{"formula": "potassium tantalate", "sg": "Cmmm", "xc": "LDA", "V/N [A^3/atom]": 12.8, "experiment": "KTaO3 (Pm-3m): volume 12.69 Å³/atom (298 K, diffraction)"}
{"formula": "CdHg₂ZnTe₄", "sg": "P-4m2", "case": "+2% (110) biaxial strain", "xc": "PBEsol", "V/N [A^3/atom]": 33.1}
{"formula": "TlNaTeBr₄Cl₂", "sg": "C2", "xc": "PET-OMAD-S+D3(BJ) (machine-learned potential)", "remark": "doubtful: it relaxed to a cell whose proportions differ from the given one's by over 8%", "V/N [A^3/atom]": 31.4}
{"formula": "TaNbWMo", "sg": "F-43m", "xc": "AM05", "V/N [A^3/atom]": 16.3}
{"formula": "Ti₂TaAl₅", "sg": "Pmmm", "xc": "vdW-DF-cx", "V/N [A^3/atom]": 15.9}
{"formula": "LiTaF6", "sg": "C2/m", "xc": "r²SCAN+D3(BJ)", "V/N [A^3/atom]": 13.6}
{"formula": "SnGe₂Si₅", "sg": "Pmm2", "case": "-2.4% (100) biaxial strain", "xc": "OFR2", "V/N [A^3/atom]": 21.4}
{"formula": "Ca₂Pt₃Cu", "sg": "R-3m", "xc": "LDA", "V/N [A^3/atom]": 17.2}
{"formula": "MnGa₂S₂Se₂", "sg": "P1", "xc": "HSE06", "V/N [A^3/atom]": 24.0}
{"formula": "VWRuC", "sg": "P-6m2", "xc": "SevenNet-l3i5 (machine-learned potential)", "V/N [A^3/atom]": 12.4}
{"formula": "VCrW", "sg": "I4mm", "xc": "r2SCAN", "V/N [A^3/atom]": 13.4}
{"formula": "ScMnFe₂Co₂", "sg": "Imm2", "xc": "r²SCAN+rVV10", "V/N [A^3/atom]": 13.3}
{"formula": "KLuRuH₆", "sg": "F-43m", "xc": "r²SCAN+D3(BJ)-ATM", "V/N [A^3/atom]": 10.2}
{"formula": "SnTaNbO6", "sg": "Cm", "case": "+1% biaxial strain in the (001) plane", "xc": "OFR2", "V/N [A^3/atom]": 14.6}
{"formula": "CMo₂", "sg": "P-3m1", "case": "-1.5% (10-10) biaxial strain", "xc": "r²SCAN+rVV10", "V/N [A^3/atom]": 12.2}
{"formula": "HfSnS₄", "sg": "I-4", "xc": "PBEsol", "V/N [A^3/atom]": 27.8}
{"formula": "SrScPt₂Zn", "sg": "I-4m2", "xc": "r²SCAN+SOC", "V/N [A^3/atom]": 21.1}
{"formula": "CoGaAl₂", "sg": "Cmcm", "xc": "r²SCAN+rVV10", "V/N [A^3/atom]": 13.7}
{"formula": "AcLuTe3", "sg": "Cmcm", "xc": "OFR2", "V/N [A^3/atom]": 33.3}
{"formula": "InGa₃AlAs₅", "sg": "R3m", "xc": "PBEsol", "V/N [A^3/atom]": 23.8}
{"formula": "N", "sg": "P63/mmc", "xc": "r²SCAN+D3(BJ)", "remark": "doubtful: two programs disagree under rev-vdW-DF2", "V/N [A^3/atom]": 20.1}
{"formula": "BaLa₂HfO₆", "sg": "R3", "xc": "OFR2", "V/N [A^3/atom]": 16.5}
{"formula": "KAlSi", "sg": "P63/mmc", "xc": "r²SCAN+D3(BJ)", "V/N [A^3/atom]": 27.6}
{"formula": "AgPbSeF", "sg": "P4/nmm", "xc": "r²SCAN+rVV10+SOC", "V/N [A^3/atom]": 19.8}
{"formula": "Ti₂Ta₃WC₃", "sg": "P3m1", "xc": "r2SCAN", "V/N [A^3/atom]": 13.3}
{"formula": "CaAgGa₃", "sg": "I-4m2", "xc": "WC", "V/N [A^3/atom]": 19.8}
{"formula": "SnGe5P6", "sg": "Cm", "xc": "rVV10", "V/N [A^3/atom]": 23.5}
{"formula": "TaZr₂MoP₄", "sg": "Pmm2", "xc": "r²SCAN+D3(BJ)-ATM", "V/N [A^3/atom]": 16.7}
{"formula": "beta-Ga2Se3", "sg": "Cc", "case": "+1.5% biaxial strain in the (010) plane", "xc": "LDA", "V/N [A^3/atom]": 24.0, "experiment": "unstrained Ga2Se3 (Cc): volume 24.56 Å³/atom (diffraction)"}
{"formula": "KSrTi₂O₆", "sg": "P4/mmm", "xc": "SevenNet-0 (machine-learned potential)", "V/N [A^3/atom]": 12.3}
{"formula": "brookite (titanium dioxide)", "case": "ε_[001] = +1.6%, uniaxial", "xc": "PBEsol", "V/N [A^3/atom]": 10.7, "experiment": "unstrained TiO2 (Pbca): volume 10.72 Å³/atom (diffraction)"}
{"formula": "Hf₃SeS₄Te", "sg": "P1", "xc": "PET-OMat-S+D3(BJ) (machine-learned potential)", "V/N [A^3/atom]": 23.7}